4H-ZnS, +0.5% biaxial strain in the (11-20) plane
functional: LDA
calculated band gap: 1.80 eV
observed: unstrained ZnS (4H, P63mc): band gap = 3.85 eV

tetragonal CuSc3O in P4/mbm
functional: r2SCAN+D3(BJ)
calculated band gap: 0.00 eV

triclinic C6H4F8N2O6 in P-1
functional: PBE0-1/3+SOC
calculated band gap: 8.12 eV

Y4Ag2ZnGa in R-3m, +3.38% shear strain between [1-100] and [11-20]
functional: HSE06
calculated band gap: 0.00 eV

orthorhombic NbTi3N2 in Imma
functional: HSE06
calculated band gap: 0.00 eV

Ir3CuAl6 in P3m1, on the lattice of Ni3CuAl6
functional: GGA-PBEsol
calculated band gap: 0.00 eV

rhombohedral Sb4Te3 in R-3m, +2.4% uniaxial strain along [0001]
functional: LDA
calculated band gap: 0.00 eV

BaCa2Sn in Cmcm, +1.6% biaxial strain in the (001) plane, other dimensions held
functional: r2SCAN+D3(BJ)-ATM+SOC
calculated band gap: 0.00 eV

ramsdellite TiO2 in Pnma, -1.2% uniaxial strain along [001]
functional: r²SCAN
calculated band gap: 2.94 eV
observed: unstrained TiO2 (phase not stated): band gap = 3.03 eV (0 K, direct)

cubic SnIrZrLi in P-43m
functional: SCAN
calculated band gap: 0.00 eV

post-perovskite Al2O3
functional: PBEsol+D3(BJ)
calculated band gap: 4.66 eV
observed: Al2O3 (α, R-3c): band gap = 8.8 eV (300 K)

trigonal Zn2Mg2Se3Te in P3m1, on the lattice of Cd2Zn2Se3Te
functional: BEEF-vdW
calculated band gap: 0.58 eV

tetragonal GeSe2 in I-42d, -0.5% biaxial strain in the (110) plane
functional: HISS
calculated band gap: 2.99 eV
observed: unstrained GeSe2 (amorphous): optical gap = 2.24 eV (298 K, approximate)

monoclinic SnTiS2Se2 in Cm, -1.6% uniaxial strain along [010]
functional: HISS
calculated band gap: 0.00 eV

cubic Mg2C in Fm-3m, -2% uniaxial strain along [111]
functional: PBEsol+D3(BJ)
calculated band gap: 0.61 eV

tetragonal SnCo2Mg in P4/mmm
functional: N12-SX
calculated band gap: 0.00 eV

cubic LaSb in F-43m
functional: HSE12
calculated band gap: 2.04 eV
observed: LaSb (NaCl type, Fm-3m): band gap = 0 eV (a metal, no gap)

tetragonal Al4AuCuSc6 in I4/mmm
functional: HSE06
calculated band gap: 0.00 eV

monoclinic Lu2C2N4O in C2/c
functional: r2SCAN+rVV10
calculated band gap: 3.98 eV

tetragonal PdFr2H4 in I4/mmm
functional: M06-SX
calculated band gap: 3.47 eV

trigonal WTa2Si2C5 in P3m1
functional: GGA-PBEsol
calculated band gap: 0.00 eV

monoclinic GaAl2Ir3Sr3Ba3 in Cm, +0.8% uniaxial strain along [010]
functional: HSEsol
calculated band gap: 0.00 eV

GeO2 in C2/m
functional: DD-r2SCANH
calculated band gap: 9.02 eV
observed: GeO2 (rutile, P42/mnm): band gap = 4.68 eV (10 K, optical absorption)

AuCu3-type Al3Pu, +3% biaxial strain in the (001) plane
functional: r2SCAN+SOC
calculated band gap: 0.00 eV